First-principles data

PBEsol+U predicts that O5 Ti1 W1 in Amm2 (+1.2% biaxial strain in the (010) plane) has a mean atomic volume of 13.2 Å³/atom.
GGA-PBEsol predicts that ordered AgCl0.8Br0.2 in C2/m has a theoretical min. direct gap of 0.893 eV.
In the lab, unstrained Te1 Zn1 (zinc blende, F-43m) shows a band gap of 2.25 eV. GW (G0W0 from PBE) gives Te1 Zn1 (+1.6% biaxial strain in the (001) plane, other dimensions held) a theoretical min. direct gap of 2.043 eV.
In experiments on Li3Sb (α, Na3As type, P63/mmc) at ambient pressure, the band gap is 1.0 eV (thermal gap, approximate). GW (G0W0 from PBE) gives hexagonal Li3Sb (at 3 GPa) a theoretical energy gap of 0.94 eV.
PET-MAD-S 1.6+D3(BJ) (machine-learned potential) predicts that a two-dimensional crystal of Bi1 Sb1 Te3 (remark: without LO-TO splitting) has a maximum zone-center phonon frequency (no LO-TO splitting) of 180 1/cm.
GGA-PBEsol predicts that Al1 Co1 in Cm has a net magnetization of 0.12 μ_B/atom.
MACE-MPA-0 (machine-learned potential) gives Ag1 Cu2 Sb1 in P3m1 (-0.75% uniaxial strain along [11-20]) a strain-induced change in total energy of 0.089 meV per atom and a stress along the uniaxial loading direction (positive for tension) of -0.214 GPa.
GGA-PBEsol predicts that Co1 Ga8 Y2 in P4/mmm (+2% uniaxial strain along [001]) has a density of electronic states g(E) within roughly 0.4 eV on either side of the Fermi level of 0.371 states/eV per atom.
GGA-PBEsol gives a two-dimensional crystal of ordered W0.5Mo0.5O2 a theoretical min. direct gap of 1.702 eV.
GGA-PBEsol gives MnPbO3 in R3m (on the lattice of MnSnO3) a density of electronic states g(E) within roughly 0.4 eV on either side of the Fermi level of 0.220 states/eV per atom, a spin polarisation of the electronic states near the Fermi level of 92.63 % and a max. atomic spin moment ms of 2.662 μB.
MACE-MPA-0 (machine-learned potential) gives ordered Sn0.25Si0.75O2 in Cmmm a mean atomic volume of 9.1 Å³/atom.
optB88-vdW predicts that ordered TiGa0.25Al0.75 in Cmmm has a density of electronic states g(E) within roughly 0.2 eV on either side of the Fermi level of 0.843 states/eV per atom.
PBEsol+D3(BJ) gives Li4 N2 Sr1 in I41/amd (-1% biaxial strain in the (001) plane) a theoretical energy gap of 1.01 eV.
GGA-PBE gives Cl6 Te1 Tl2 in Fm-3m (+1% uniaxial strain along [001]) a CBM effective mass of 0.45 m0.
PET-MAD-S 1.6 (machine-learned potential) gives Ge3 N4 in P31c (+4.5% biaxial strain in the (0001) plane) a mean atomic volume of 13.2 Å³/atom.
When LaCrGe3 (P63/mmc) is measured, the saturation moment per atom is 0.25 μB (hexagonal). GGA-PBEsol gives LaCrGe3 in P63/mmc a net magnetization of 0.27 μ_B/atom.
In experiments on Ni1 O4 W1 (P2/c), the optical gap is 3.0 eV (from a Tauc plot that assumes an indirect gap, at room temperature, by optical absorption, on a platelet of compacted powder). HSE predicts that Ni1 O4 W1 in P2/c has a theoretical energy gap of 3.36 eV.
rVV10 predicts that F6 Pb2 Zn1 in I4/mmm has a mh* (harmonic average over directions) of 1.191 m0.
In the lab, unstrained Ga1 S1 (3-layer polytype, R-3m) shows a = 3.605, c = 23.45 Å (powder X-ray diffraction). In the lab, unstrained Ga1 S1 (P63/mmc) shows a density of 3.86 g/cm³ (298 K). PBE+D3(BJ) predicts that Ga1 S1 in R-3m (-1.2% biaxial strain in the (0001) plane) has a cell parameter a of 3.573 Å, a c of 23.23 Å, a density of 3.948 g/cm3, a mean distance to the closest neighbouring atom of 2.346 Å, a minimum first-shell distance around Ga of 2.346 Å and a maximum distance from Ga to its first-shell neighbors of 2.451 Å.
GGA-PBEsol gives WMo2Si6 in C222 (+2% biaxial strain in the (010) plane) a strain-induced change in total energy of 16.34 meV per atom and an avg. in-plane stress (+ = tension) of 9.794 GPa.
GGA-PBE gives Ga2AlAs2Sb in I-4m2 (+1% biaxial strain in the (001) plane, other dimensions held) (remark: without LO-TO splitting) a maximum zone-center phonon frequency (no LO-TO splitting) of 337 1/cm.
GGA-PBE predicts that ordered Hf0.75Ti0.25N in Pm-3m has a formation energy of -1.67 eV atom⁻¹.
Measurements on CdS (P63mc) find a density of 4.82 g/cm³ (300 K) and a = 4.15 Å (hP4). GGA-PBEsol gives wurtzite CdS in P63mc a density of 4.855 g/cm3, a mean distance to the closest neighbouring atom of 2.521 Å, a cell parameter a of 4.124 Å, a c of 6.710 Å and an average nearest-neighbor distance at the 4-coordinate S site of 2.522 Å.
GGA-PBEsol gives a two-dimensional crystal of C2 Nb1 Sb1 (-2.4% uniaxial strain in its plane, at right angles to a shortest lattice vector) a mh* (harmonic average over directions) of 0.611 m0, a strain-induced change in total energy of 5.958 meV per atom and a uniaxial membrane stress (negative in compression) of -3.139 N/m.